DFT results

* Bi$_{2}$S$_{6}$Sr (P$\bar{3}$1m, #162), under uniaxial strain of -1% in the [1$\bar{1}$00] direction: DFT-r2SCAN (remark: without LO-TO splitting) ω$_{max}$(Γ) 302 cm^-1
* Cd$_{6}$S$_{5}$Se (P3m1, #156): DFT-PBEsol (remark: without LO-TO splitting) ω$_{max}$(Γ) 293 cm^-1
* BGa$_{2}$InSb$_{4}$ (Pm, #6): DFT-r2SCAN (remark: without LO-TO splitting) ω$_{max}$(Γ) 484 cm^-1
* CGe$_{2}$NZr$_{4}$ (P$\bar{3}$m1, #164): DFT-HSE06 (remark: without LO-TO splitting) ω$_{max}$(Γ) 585 cm^-1
* BaGa$_{3}$In (I$\bar{4}$m2, #119), (001) in-plane biaxial strain of +3%, no out-of-plane cell relaxation: DFT-HSE06 (remark: without LO-TO splitting) ω$_{max}$(Γ) 186 cm^-1
* SnPb4Se4Te (R3m): rVV10 (remark: without LO-TO splitting) ω$_{max}$(Γ) 142 cm^-1
* AsNi$_{5}$Si (P4/mmm, #123), under uniaxial strain of -1% in the [001] direction: PET-OMat-S (machine-learned potential) (remark: without LO-TO splitting) ω$_{max}$(Γ) 317 cm^-1
* Ga$_{4}$Sr$_{3}$ (Immm, #71): DFT-PBEsol (remark: without LO-TO splitting) ω$_{max}$(Γ) 205 cm^-1
* N$_{4}$Nb$_{2}$RuTa (Pmm2, #25): PET-OMAD-S (machine-learned potential) (remark: without LO-TO splitting) ω$_{max}$(Γ) 627 cm^-1
* Cu$_{4}$ScTiZr$_{6}$ (I4mm, #107), -1.2% (001) biaxial strain: DFT-r2SCAN (remark: without LO-TO splitting) ω$_{max}$(Γ) 256 cm^-1
* PRuSr (P4/nmm, #129), (001) in-plane biaxial strain of -2.4%, no out-of-plane cell relaxation: DFT-PBEsol (remark: without LO-TO splitting) ω$_{max}$(Γ) 383 cm^-1
* AlP (P42/mnm), -1.5% biaxial strain in the (100) plane: SG4 (remark: without LO-TO splitting) ω$_{max}$(Γ) 470 cm^-1
* CaCrMnP2 (I-4m2): DFT-r2SCAN (remark: doubtful: it relaxed to a cell whose proportions differ from the given one's by over 8%; without LO-TO splitting) ω$_{max}$(Γ) 384 cm^-1
* Ba$_{2}$Cu$_{3}$S$_{5}$ (Cmmm, #65), +3% (001) biaxial strain: DFT-r2SCAN (remark: without LO-TO splitting) ω$_{max}$(Γ) 341 cm^-1
* O$_{2}$Sn (Ibam, #72), under an applied pressure of 6 GPa: PET-MAD-S 1.6+D3(BJ) (machine-learned potential) (remark: without LO-TO splitting) ω$_{max}$(Γ) 692 cm^-1 [experiment: O2Sn (rutile, P42/mnm) at ambient pressure: highest zone-centre phonon 779.5 cm⁻¹ (powder, 80 K, Raman spectroscopy)]
* Ca2Mg2Au4AlGa (C222), -4.5% biaxial strain in the (010) plane, other dimensions held: DFT-PBEsol (remark: without LO-TO splitting) ω$_{max}$(Γ) 377 cm^-1